First-principles data

Formula  Symmetry  Functional  Remark  E_form [eV/atom]  observed
Sc₂InGa₃N₆  Amm2, No. 38  PET-MAD-S 1.6 (machine-learned potential)  -  -0.78  -
ordered Ge₀.₃₇₅Si₀.₆₂₅  P3m1, No. 156  PET-OMAD-S (machine-learned potential)  -  0.01  -
AuCu3-type YSn₃  Pm3̄m, No. 221  rSCAN  doubtful: it includes the strain energy of another functional's geometry  -0.40  formation enthalpy -209.2 kJ/mol (calorimetry)
ordered Cd₀.₂Hg₀.₈S  I4̄m2, No. 119  PBE  -  -0.23  -
Li₂AgIn  Fm3̄m, No. 225  PBEsol  -  -0.26  -
Na₃GaF₆  Fm3̄m, No. 225  r2SCAN  -  -2.95  -
KTl6VO6  R-3m  PBE+U  -  -1.08  -
In3GaP4  P-43m  PBEsol  -  -0.24  -
Rb3K3Cu2O2  P-4m2  PBE  -  -0.40  -
W4Ta  R-3m  PBEsol  -  -0.08  -
Zr₂CP  P4/mmm, No. 123  MACE-MPA-0 (machine-learned potential)  -  -0.88  -
Ag2AlGaSe4  I-4  PBEsol  -  -0.49  -